First-principles data

crystal; space group; case; method; remark; computed direct gap E_g,dir [eV]; expt.
RbLi2As; R-3m; on the lattice of RbLi2Sb; sX-LDA; -; 0.660; -
LiZn₂GaSe₄; I4̄2m; -; DFT-r2SCAN; -; 2.232; -
CdZn₃S₂Te₂; Pm; -; DFT-HSE06; -; 1.321; -
Sc2FeRuIn2; Amm2; +1.2% uniaxial strain along [100]; N12-SX; -; 0.919; -
KLi₂SbS₄; I4̄2m; under +4.5% shear between [110] and [001]; HISS; -; 3.757; -
BiNbO4; C2; -; DFT-r2SCAN; -; 3.553; BiNbO4 (P-1): optical gap 3.36 eV (at an unstated temperature, by diffuse reflectance, on a polycrystal)
HfSe₂; P6₃mc; -; r²SCAN+rVV10; -; 1.740; HfSe2 (1T, P-3m1): smallest direct gap 2.02 eV (reflectivity)
Ca3SeC3; Cmmm; -; rSCAN; -; 0.676; -
CaCd₂ZnS₄; R3m; lattice fixed to that of CaCd₂ZnSe₄; DFT-HSE06; -; 2.146; -
ordered Cd₀.₂Mg₀.₈O; I4̄m2; -; DFT-PBEsol; -; 1.805; -
CuInSe2; P3m1; -; revPBE0; doubtful: the run may have ended in a false, metastable or unconverged electronic or spin state; 0.345; CuInSe2 (tetragonal, I-42d): band gap 1.01 eV (direct)
CsRbAgSb; Ama2; -; GW (G₀W₀@HSE06); -; 2.221; -
Tl2HgSiSe4; I-42m; +1.2% shear strain between [110] and [001]; DFT-r2SCAN; -; 1.229; -
Zn₆S₂Se₃Te; P3m1; -; r²SCAN+rVV10; -; 0.828; -
GaBr₂I; P1̄; at 6 GPa; HSE06+D3; -; 3.545; -
GaAsO₄; Cmmm; -; DFT-HSE06; -; 2.818; -